| formula | space group | case | lab value | functional | remark | result |
|---|---|---|---|---|---|---|
| Ag1 Cu1 F6 | R$\bar{3}$, rhombohedral | under biaxial strain of +2.4% in the (11$\bar{2}$0) plane, other dimensions fixed | - | PBEsol | without LO-TO splitting | ω$_{max}$(Γ) 528 cm^-1 |
| ZnSnP$_{2}$ (zinc tin diphosphide) | P$\bar{4}$m2, tetragonal | under 8 GPa | ZnSnP2 (I-42d) at ambient pressure: thermal conductivity 4.2 W/(m K) (polycrystal, 300 K, flash thermal diffusivity) | PBEsol | - | lowest zone-center optical phonon frequency (negative if imaginary) 56.86 cm^-1; mean phonon thermal conductivity κ$_{ph}$ at a temperature of 300 K 42.45 W/m·K; phonon thermal conductivity κ$_{ph}$ in the plane normal to c at 300 K 44.05 W/m·K; κ$_{L}$ along the c axis at 300 K 39.27 W/m·K; direction-averaged lattice contribution to the thermal conductivity at 300 K with every element isotopically pure 48.92 W/m·K |
| Ge7 Pb3 Si4 | R3m, rhombohedral | - | - | HSE06 | doubtful: it includes the strain energy of another functional's geometry | formation energy 0.23 eV per atom |
| YAg4Zn2 | I4/mmm | - | - | PBEsol | - | formation energy -0.21 eV per atom |